DFT results

CdAl [#164] by r2SCAN+rVV10 -> equilibrium crystal shape (ECS) elongation 1, equilibrium morphology flatness 1.64, percentage area of the main crystallographic form in the equilibrium habit 39 %, weighted surface energy of the Wulff shape 0.70 J m⁻², formation energy at a particle size of 5 nm 0.154 eV/atom, equilibrium morphology sphericity 0.87
Li<sub>3</sub>TaSe<sub>4</sub> [#15] by the study of doping limits (r2SCAN+rVV10, against HSE06's band edges) -> n-type doping limit (E<sub>CBM</sub> − E<sub>F</sub>) 0.46 eV
BaCu<sub>2</sub>Te<sub>2</sub> [#62] by DFT-r2SCAN -> cell volume per atom 25.9 Å^3/atom
AgTaO<sub>3</sub> [#12] by DFT-HSE06 -> calculated direct band gap 3.45 eV, calculated electronic band gap E<sub>g</sub> with SOC included 3.40 eV, volumetric mass density 7.59 g/cm³, energy above the convex hull of competing phases -20 meV atom⁻¹ [measured: AgTaO3 (perovskite type): density 9.244 g/cm³ (X-ray cell volume)]
half-Heusler MgAuSn [#216], (110) surface by DFT-r2SCAN -> WF 4.37 eV
RhBi3 [Pnma] by r2SCAN+rVV10 -> volumetric mass density 11.25 g/cm³, energy above the convex hull of competing phases 41 meV atom⁻¹, cohesive energy E<sub>c</sub> 3.50 eV/atom, density of states at the Fermi energy 0.52 per eV per atom [measured: density 11.34 g/cm³ (powder, 293 K, annealed at 250 C, immersion in CCl4)]
B4O3N2 [Cm], (010) surface by DFT-r2SCAN -> specific surface energy 2.18 J m⁻²
KPtGa<sub>2</sub> [#164] by r2SCAN+rVV10 -> modulus of rigidity (G) 7 GPa, modulus of elasticity 19 GPa
Tl2CdGeS4 [I-42m] by DFT-r2SCAN -> total magnetic moment per atom 0.00 Bohr magnetons per atom
BiFeO<sub>3</sub> [#54] by r2SCAN+U -> highest magnetic moment on any atom 3.76 μ_B, magnetization 0.00 T, magnetic energy difference ΔE = E<sub>other</sub> − E<sub>FM</sub> (lowest-energy other order) -172 meV per magnetic atom [measured: BiFeO3 (R3c): saturation magnetisation 0.0013 T (298 K, approximate, epitaxial film of an antiferromagnet); BiFeO3 (R3c): ordered moment 3.9 μB (for Fe, give or take 0.2, including the spin that spreads onto neighbouring oxygen, at 5 K, by inelastic neutron scattering, on a single crystal)]
ZnHfN<sub>2</sub> [#156], carriers: holes by HSE06 with spin-orbit coupling where it matters, averaged at 300 K, over all directions -> avg. m<sub>h</sub>* at the HSE06 level 0.59 mₑ
MgSe [#194] by the study of doping limits (r2SCAN, against HSE06's band edges) -> p-type doping limit relative to the valence band maximum -0.11 eV, n-type doping limit (E<sub>CBM</sub> − E<sub>F</sub>) -0.01 eV, larger of the doping-limit offsets E<sub>C</sub> − E<sub>lim</sub>(n) and E<sub>lim</sub>(p) − E<sub>V</sub> -0.01 eV
AgAsSe2 [C2/c] by r2SCAN+rVV10 -> volumetric mass density 5.98 g/cm³, energy above the convex hull of competing phases -3 meV atom⁻¹, cohesive energy E<sub>c</sub> 3.05 eV/atom
α-GaGeTe by r2SCAN+rVV10 -> volumetric mass density 5.40 g/cm³, energy above the convex hull of competing phases -3 meV atom⁻¹, cohesive energy E<sub>c</sub> 3.48 eV/atom [measured: density 5.46 g/cm³ (rhombohedral, calculated from lattice parameters, X-ray)]
Ce5Cu2Th2O16 [Fddd] by r2SCAN+U -> modulus of rigidity (G) 70 GPa, modulus of elasticity 186 GPa
KGaTiO<sub>4</sub> [#82] by DFT-HSE06 -> calculated bandgap energy 6.09 eV
Er<sub>6</sub>Ni<sub>5</sub>Si<sub>5</sub>I [#187] by DFT-r2SCAN -> modulus of rigidity (G) 41 GPa, modulus of elasticity 107 GPa
Nb<sub>3</sub>Fe<sub>3</sub>Si<sub>2</sub> [#166] by DFT-r2SCAN -> modulus of rigidity (G) 102 GPa, modulus of elasticity 257 GPa
CdSb<sub>2</sub>O<sub>6</sub> [#162] by DFT-r2SCAN -> modulus of rigidity (G) 54 GPa, modulus of elasticity 143 GPa
AgSn3Te4 [Pm-3m], (110) surface by DFT-r2SCAN -> specific surface energy 0.27 J m⁻²
AuMoN<sub>2</sub> [#194], (10-12) surface by DFT-PBEsol -> specific surface energy 1.95 J m⁻²
Zr3CoAs2 [Pnma] by DFT-r2SCAN -> highest magnetic moment on any atom 0.78 μ_B, magnetization 0.00 T, spin polarization ratio at the Fermi energy (absolute value) 0.00 %, magnetic energy difference ΔE = E<sub>other</sub> − E<sub>FM</sub> (lowest-energy other order) -8 meV per magnetic atom
CaNi<sub>5</sub>Pt<sub>42</sub> [#12], (001) surface by DFT-r2SCAN -> specific surface energy 1.25 J m⁻²
Hg<sub>4</sub>Zr<sub>11</sub>N<sub>10</sub> [#12] by DFT-r2SCAN -> cell volume per atom 14.2 Å^3/atom